DFT results

| formula | symmetry | system | theory | volume [Å³/atom] | measured |
|---|---|---|---|---|---|
| HfO4W | Pc | (001)-plane biaxial strain: +1% | MACE-MPA-0 (machine-learned potential) | 12 | - |
| SSeSn | P-3m1 | - | PBE+D3(BJ) | 24 | - |
| HfMoN2 | P-6m2 | (10-10)-plane biaxial strain: +1.6% | MACE-MPA-0 (machine-learned potential) | 11 | - |
| SnGe2Si3N8 | C2 | -2.4% biaxial strain in the (001) plane | DFT-PBE | 11 | - |
| Tl2Cu2SnS4 | Ibam | - | PET-OMat-S (machine-learned potential) | 24 | volume = 22.58 Å³/atom (175 K, diffraction) |
| γ-MoNi3 | - | - | DFT-PBEsol | 11 | volume = 11.90 Å³/atom (diffraction) |
| Si4Ta3Zr | Pmm2 | under 6 GPa pressure | DFT-PBEsol | 15 | - |
| B8FeMo | C2/m | - | PET-OMat-S (machine-learned potential) | 8 | - |
| C3GeSnV3 | Pmm2 | under 4 GPa pressure | DFT-PBEsol | 14 | - |
| MoSSe | P-6m2 | uniaxial strain ∥ [0001]: +1% | PBE+D3(BJ) | 19 | - |
| cubic perovskite rubidium cadmium chloride | - | - | DFT-PBE | 29 | RbCdCl3 (Pnma): volume = 26.90 Å³/atom (diffraction) |
| CaIn | Pm-3m | -2% uniaxial strain along [111] | PW91 | 29 | - |
| TiWO4 | I-4m2 | -0.75% biaxial strain in the (001) plane | PET-MAD-S 1.6 (machine-learned potential) | 11 | - |
| BaAl2ZrO6 | P4/mmm | - | rigid-ion Morse (force field) | 11 | - |
| Ni3PdRu4Si4 | Pm | - | PET-OMat-S (machine-learned potential) | 13 | - |
| C2MgNb | P4/mmm | - | MACE-MPA-0 (machine-learned potential) | 11 | - |
| wurtzite GaAs | P63mc | +0.75% biaxial strain in the (0001) plane | RPBE | 25 | unstrained GaAs (F-43m): volume = 22.59 Å³/atom (diffraction) |
| O8Si2SnTi | P3 | ordering with P3 symmetry, 100% of pairs unlike | rigid-ion Morse (force field) | 21 | - |
| CPbPtSn | P3m1 | - | DFT-r2SCAN | 21 | - |
| ordered Ge0.75Si0.25O2 | R-3 | (0001)-plane biaxial strain: -1.2% | DFT-PBEsol | 8 | - |
| beta-molybdenum monoboride | - | - | DFT-PBE | 10 | MoB (I41/amd): volume = 10.23 Å³/atom (diffraction) |
| BrNbP | P-6m2 | - | vdW-DF-cx | 20 | - |
| HfTa | P4/mmm | - | DFT-PBE | 20 | - |
| rutile ruthenium dioxide | - | (001)-plane biaxial strain: -1% | GFN1-xTB (tight binding) | 10 | unstrained RuO2 (P42/mnm): volume = 10.45 Å³/atom (diffraction) |